First-principles data

Compound & Symmetry & Functional & Volume per atom [Å³ per atom] & observed \\
\hline
copper diphosphide & Pa$\bar{3}$, no. 205 & r2SCAN & 15.0 & CuP2 (P21/c): volume 16.14 Å³/atom (diffraction) \\
GaInMgO$_{4}$ & R3m, no. 160 & r2SCAN & 11.6 & - \\
Al$_{2}$DyLa$_{5}$ & Amm2, no. 38 & PBEsol & 28.5 & - \\
In$_{2}$PtSr & Cmcm, no. 63 & r2SCAN & 24.6 & - \\
mackinawite (iron(II) sulfide) & - & r2SCAN & 19.5 & volume 17.03 Å³/atom (298 K, diffraction) \\
ordered Rb$_{0.5}$Li$_{0.5}$Cl & Cmcm, no. 63 & r2SCAN & 26.8 & - \\
GaY$_{3}$C & Pm$\bar{3}$m, no. 221 & r2SCAN & 22.9 & - \\
ThIn2 & P6/mmm & r2SCAN & 26.9 & - \\
Li2BaTiSe4 & I-42m & r2SCAN & 26.3 & - \\
ZrNb & P4/mmm & r2SCAN & 20.6 & - \\
LiScIrSn & F-43m & r2SCAN & 16.8 & - \\
BeMg$_{4}$Si$_{10}$O$_{25}$ & Ccc2, no. 37 & r2SCAN & 13.8 & - \\
Al$_{3}$ZnIr$_{4}$ & Im$\bar{3}$m, no. 229 & PBEsol & 13.3 & - \\
tetragonal rubidium silver cadmium arsenide RbAgCdAs4 & #119 & r2SCAN+rVV10 & 27.4 & - \\
Rb3Nb3O6(BO3)2 & P31m & r2SCAN & 13.6 & - \\
BaN$_{3}$F & P4/nmm, no. 129 & r2SCAN & 16.6 & - \\